DFT (PBEsol) run on Mg5O7Zn2 (R-3m, no. 166), [11-20] axis strained by -2.25%, remaining dimensions unchanged finished: mean distance to the nearest neighbour = 2.083 Å, shortest distance from Mg to its first shell of neighbours = 2.073 Å, longest distance from Mg to its first shell of neighbours = 2.112 Å
DFT-LDA run on Ca2NbO6Ti (P4/mmm, no. 123) finished: density of states within about 0.2 eV of the Fermi level = 0.190 states/eV per atom
DFT (PBEsol) run on FeMnNi3Pt3 (P-4m2, no. 115) (remark: doubtful) finished: spin polarisation near the Fermi level = -21.99 %
SevenNet-0 (machine-learned potential) run on Be3HgS4 (P3m1, no. 156) finished: volume = 17.0 Å³/atom
DFT (PBE) run on MnO2Zn (Pmc21, no. 26), (001) plane strained biaxially by -3% finished: volume = 12.6 Å³/atom
PBE+D3(BJ) run on K2Te3 (Pnma, no. 62) finished: hole mass (harmonic mean over directions) = 1.262 m_e
DFT (PBEsol) run on Ca2Cl2O2Zn (I4/mmm, no. 139), at a pressure of 15 GPa finished: volume = 13.9 Å³/atom
DFT-LDA run on Al2CoO4 (Fd-3m, no. 227), lattice parameters set to CoNi2O4 values finished: net moment = 0.43 μB/atom
HSE06@PBE run on CaPbF4 (R-3m), +2% biaxial strain in the (0001) plane finished: calculated smallest direct gap = 6.256 eV
AM05 run on Ba3P2As4I4 (P3m1) (remark: doubtful: it relaxed to a cell whose proportions differ from the given one's by over 8%) finished: density of states within about 0.4 eV of the Fermi level = 0.561 states/eV per atom
DFT (r2SCAN) run on Ga2PAs (P3m1), P3m1 order with 33% unlike pairs finished: lattice constant a = 3.930 Å, lattice constant c = 19.25 Å, density = 4.748 g/cm³, mean distance to the nearest neighbour = 2.386 Å
MACE-MPA-0 (machine-learned potential) run on Sb2SrZn2 (P-4m2, no. 115) finished: volume = 28.2 Å³/atom; vs expt.: Sb2SrZn2 (P-3m1): volume 27.06 Å³/atom (diffraction)
DFT (PBEsol) run on Ni2PdPt2 (Imm2, no. 44), lattice parameters set to CoPt2Ni2 values finished: mean distance to the nearest neighbour = 2.484 Å, mean distance from the Pd site to its 12 nearest neighbours = 2.619 Å
rigid-ion Morse (force field) run on AlO3Sc (Cm, no. 8), (100) plane strained biaxially by +1% finished: volume = 11.2 Å³/atom; vs expt.: unstrained AlO3Sc (Pnma): volume 9.30 Å³/atom (293 K, diffraction)
WC run on GaO6Sc3 (R3, no. 146), (0001) plane strained biaxially by -0.5% finished: calculated smallest direct gap = 4.380 eV
DFT (PBEsol) run on Cd3MgS2Se2 (Cmm2, no. 35) finished: calculated band gap = 1.18 eV
DFT (PBEsol) run on Cr3FeSi4 (R3, no. 146) (remark: doubtful) finished: net moment = 0.32 μB/atom
HSE06@PBE run on Al4As3P (Amm2, no. 38), +5.4% [001]/[010] shear strain finished: calculated smallest direct gap = 1.848 eV
DFT-LDA run on NaLiAs2Se4 (Cm), -1% uniaxial strain along [010] (remark: doubtful) finished: hole mass (harmonic mean over directions) = 0.429 m_e
SCAN run on MgW (Cmmm, no. 65), (001) plane strained biaxially by +0.75% finished: density of states within about 0.2 eV of the Fermi level = 0.519 states/eV per atom, mean Fermi velocity = 5.252 10⁵ m/s, energy relative to the unstrained cell = 2.361 meV/atom, mean in-plane stress, positive in tension = 3.083 GPa
SevenNet-0 (machine-learned potential) run on NbO8Zr3 (Pmm2, no. 25) (remark: without LO-TO splitting) finished: top optical phonon = 596 cm-1
PBE+D3(BJ) run on AlB5N5P (P3m1, no. 156), at a pressure of 6 GPa finished: lattice constant a = 2.624 Å, lattice constant c = 17.12 Å, density = 2.960 g/cm³, mean distance to the nearest neighbour = 1.605 Å, shortest distance from B to its first shell of neighbours = 1.515 Å, longest distance from B to its first shell of neighbours = 1.800 Å
DFT (PBE) run on orthorhombic-II HfO2, (010) plane strained biaxially by +1% finished: volume = 10.1 Å³/atom; vs expt.: unstrained HfO2 (P21/c): volume 11.53 Å³/atom (diffraction)
DFT (PBEsol) run on CCr2Ga MAX phase (P63/mmc, no. 194), +3% [1-100] uniaxial strain finished: lattice constant a = 2.900 Å, lattice constant c = 12.26 Å, density = 7.026 g/cm³, mean distance to the nearest neighbour = 2.115 Å, shortest distance from C to its first shell of neighbours = 1.947 Å, longest distance from C to its first shell of neighbours = 1.974 Å; vs expt.: unstrained CCr2Ga (MAX phase, P63/mmc): a = 2.88, c = 12.61 Å; unstrained CCr2Ga (P63/mmc): density 6.81 g/cm³ (theoretical density from lattice parameters)